| formula | symmetry | system | lab value | method | remark | result |
|---|---|---|---|---|---|---|
| Cs$_3$K$_2$AgSb$_2$ | R$\bar{3}$m, rhombohedral | -3.6% (10$\bar{1}$0) biaxial strain | - | evGW0@PBEsol | - | computed minimum direct energy gap 2.382 eV |
| NiC$_2$N$_2$SeS | Cm, monoclinic | parallel spins | - | rev-vdW-DF2 | - | largest atomic spin magnetic moment 1.251 Bohr magnetons |
| RuRh | Pmma, orthorhombic | - | - | GGA-PBEsol | - | formation enthalpy 0.02 eV per atom |
| COTe | R3m, rhombohedral | under uniaxial strain of +2% in the [11$\bar{2}$0] direction | - | PET-OMat-S+D3(BJ) (machine-learned potential) | - | V/N 26.4 Å^3/atom |
| Pd2FeCo | Imm2 | - | - | DFT-LDA | - | density of states within about 0.2 eV of the Fermi energy 0.951 states/eV per atom; average Fermi velocity 2.587 10⁵ m/s; electron spin polarization in an energy window around E$_F$ -64.70 %; largest atomic spin magnetic moment 2.844 Bohr magnetons; spin-orbit-induced magnetic anisotropy energy (positive for an easy axis) -0.145 meV/atom; magnetocrystalline anisotropy energy density (positive for an easy axis) -1.838 MJ/m³ |
| B1 YSe | - | at 4.5 gigapascals | - | DFT-LDA | without LO-TO splitting | highest phonon wavenumber at q = 0 (without LO–TO splitting) 240 cm⁻¹ |
| anticotunnite Li$_2$O | - | at 16 gigapascals | Li2O (Fm-3m) at ambient pressure: optical gap = 6.6 eV (optical absorption) | HSE | - | computed energy band gap 9.11 eV |
| Co$_4$Pt$_4$Ni | I4/mmm, tetragonal | - | - | SevenNet-0 (machine-learned potential) | - | lowest q = 0 optical phonon frequency ν$_{opt}$ (minus sign if imaginary) 66.86 cm⁻¹ |
| Ba4Rh2AgAuN2 | P4/mmm | P4/mmm order with 0% unlike pairs | - | HSE | - | density of states within about 0.4 eV of the Fermi energy 0.340 states/eV per atom |
| TaVGe | Imma, orthorhombic | under uniaxial strain of -2.4% in the [100] direction | - | HSE | - | computed energy band gap 0.00 eV |
| TaPt$_2$SSe$_5$ | P3m1, trigonal | - | - | r2SCAN+rVV10 | - | lowest q = 0 optical phonon frequency ν$_{opt}$ (minus sign if imaginary) 19.58 cm⁻¹ |
| CuAgAl$_2$S$_3$Te | P1, triclinic | P1 ordering, 50% unlike pairs | - | HSE | - | V/N 22.4 Å^3/atom |
| Co$_2$NiPd | P2$_1$/m, monoclinic | - | - | BEEF-vdW | - | density of states within about 0.2 eV of the Fermi energy 1.119 states/eV per atom; electron spin polarization in an energy window around E$_F$ -76.30 %; largest atomic spin magnetic moment 1.761 Bohr magnetons |
| Ba$_3$SiS$_4$O | R3m, rhombohedral | at 1.5 gigapascals | - | PBEsol+D3 | - | V/N 26.0 Å^3/atom |
| CoAg5 | Cmmm | - | - | r2SCAN+rVV10 | not the ground state | density of states within about 0.2 eV of the Fermi energy 0.290 states/eV per atom; electron spin polarization in an energy window around E$_F$ -6.34 %; largest atomic spin magnetic moment 2.024 Bohr magnetons |
| Cu2MoCl6 | R-3 | -0.75% biaxial strain in the (0001) plane | - | r2SCAN+D3(BJ) | - | V/N 21.2 Å^3/atom |